{"formula": "vanadium nickel phosphide (V₂Ni₁₂P₇)", "sg": "P6̄", "xc": "PBE", "max. atomic spin moment m_s [Bohr magnetons]": 0.000}
{"formula": "scandium gold silicide (ScAuSi)", "sg": "P6̄m2", "case": "-0.5% biaxial strain parallel to (0001)", "lab value": "unstrained ScAuSi (P-6m2): volume = 17.42 Å³/atom (diffraction)", "xc": "PET-MAD-S 1.6 (machine-learned potential)", "V/N [Å³/atom]": 18}
{"formula": "niobium germanide (NbGe₂)", "sg": "I4/mmm", "xc": "r²SCAN", "density of states within about 0.2 eV of the Fermi energy [states/eV per atom]": 0.288, "average Fermi velocity [10⁵ m/s]": 7.569}
{"formula": "hcp Pd", "sg": "P63/mmc", "xc": "r²SCAN", "remark": "doubtful: it includes the strain energy of another functional's geometry", "E − E_fcc [meV/atom]": 29.35}
{"formula": "Li₂AuGa intermetallic", "sg": "F4̄3m", "case": "at 10 gigapascals", "xc": "LDA", "density of states within about 0.2 eV of the Fermi energy [states/eV per atom]": 0.262, "average Fermi velocity [10⁵ m/s]": 11.22}
{"formula": "CdZnSe2", "sg": "R3m", "xc": "r²SCAN", "second-order elastic constant C33 [GPa]": 104.8, "second-order elastic constant C44 [GPa]": 18.03, "Poisson's ratio (Hill)": 0.337, "longitudinal acoustic velocity (polycrystalline average) [km s⁻¹]": 3.945, "aggregate shear-wave velocity V_S [km s⁻¹]": 1.956, "θ_D from elastic constants [K]": 221.8}
{"formula": "CdZnSc4O8", "sg": "F-43m", "case": "+1.5% shear strain between [110] and [001]", "xc": "PET-OMAD-S+D3(BJ) (machine-learned potential)", "energy relative to the unstrained structure [meV/atom]": 0.654, "σ_shear [GPa]": 1.157}
{"formula": "BAs", "sg": "P6₃/mmc", "lab value": "BAs (zincblende, F-43m): density = 5.22 g/cm³ (300 K)", "xc": "rev-vdW-DF2", "density [g/cm3]": 3.910, "mean nearest-neighbour distance [angstrom]": 1.956, "lattice parameter a [angstrom]": 3.387, "average As-site bond length (3 nearest neighbors) [angstrom]": 1.956}
{"formula": "AlB₃N₄", "sg": "R3m", "case": "at 1.5 gigapascals", "xc": "rVV10", "lattice parameter a [angstrom]": 2.650, "lattice parameter c [angstrom]": 37.42, "density [g/cm3]": 2.528, "mean nearest-neighbour distance [angstrom]": 1.563, "shortest B nearest-neighbour distance [angstrom]": 1.530, "longest B bond length in the first coordination shell [angstrom]": 1.531}
{"formula": "tantalum niobium oxide (TaNbO₅)", "sg": "P2₁/m", "xc": "PBE0@PBE", "computed smallest valence-to-conduction band gap at the same k-point [eV]": 4.660}
{"formula": "Cu3Au-type MnPt₃", "lab value": "saturation moment per atom = 1.03 μB (Cu3Au type, 77 K)", "xc": "LDA (VWN)", "net magnetization [μB/atom]": 1.0}
{"formula": "CuFeV2O7", "sg": "C2", "case": "+1.6% biaxial strain in the (010) plane", "xc": "PBEsol", "V/N [Å³/atom]": 12}
{"formula": "cadmium mercury telluride (Cd₃HgTe₄)", "sg": "P4̄3m", "xc": "PBEsol", "density [g/cm3]": 6.397, "mean nearest-neighbour distance [angstrom]": 2.804, "lattice parameter a [angstrom]": 6.480, "average Te-site bond length (4 nearest neighbors) [angstrom]": 2.806}
{"formula": "chromium molybdenum nitride (CrMoN₂)", "sg": "R3̄m", "xc": "optB88-vdW", "remark": "not the ground state", "V/N [Å³/atom]": 10}
{"formula": "CO₂", "sg": "P4₂/mnm", "case": "at 9 gigapascals", "xc": "optB88-vdW", "ΔH relative to P6222 [meV/atom]": 663.8}
{"formula": "potassium indium gallium selenide (K₂InGaSe₄)", "sg": "I4̄2m", "xc": "PBEsol", "effective mass of electrons [m₀]": 0.22}
{"formula": "aluminum oxide (Al₂O₃)", "sg": "R3m", "case": "+2.4% strain along [0001], no Poisson relaxation", "xc": "PET-MAD-S 1.6+D3(BJ) (machine-learned potential)", "energy relative to the unstrained structure [meV/atom]": 6.520, "applied uniaxial stress (σ > 0 for tension) [GPa]": 9.508}
{"formula": "calcium cadmium iodide (CaCdI₄)", "sg": "P2/m", "xc": "HSE06@PBE", "computed VBM–CBM gap [eV]": 3.2}
{"formula": "ScSbSe₂Te", "case": "free-standing 2D crystal, strained +2% along both in-plane axes", "xc": "HSEsol", "remark": "doubtful", "ionization energy [eV]": 6.5}
{"formula": "PbTiCSn", "sg": "P3m1", "case": "at 2 gigapascals", "xc": "rev-vdW-DF2", "lattice parameter a [angstrom]": 3.398, "lattice parameter c [angstrom]": 24.96, "density [g/cm3]": 7.699, "mean nearest-neighbour distance [angstrom]": 2.344, "shortest Pb nearest-neighbour distance [angstrom]": 2.827, "longest Pb bond length in the first coordination shell [angstrom]": 3.577}
{"formula": "Sn₂SeS", "case": "free-standing 2D crystal", "xc": "PBE", "computed VBM–CBM gap [eV]": 1.1}
{"formula": "In2Ga2AlSb5", "sg": "Imm2", "case": "+3% biaxial strain in the (001) plane, other dimensions held", "xc": "PBE+D3(BJ)", "average in-plane normal stress (+ tensile, − compressive) [GPa]": 2.720}
{"formula": "Sn2SbCl", "sg": "P-6m2", "xc": "PET-OMAD-S (machine-learned potential)", "formation energy from the elements [eV per atom]": -0.3}
{"formula": "Ge", "case": "sheet", "xc": "PBEsol", "density of states within about 0.2 eV of the Fermi energy [states/eV per atom]": 0.114, "mean 2D Young's modulus [N/m]": 54.25}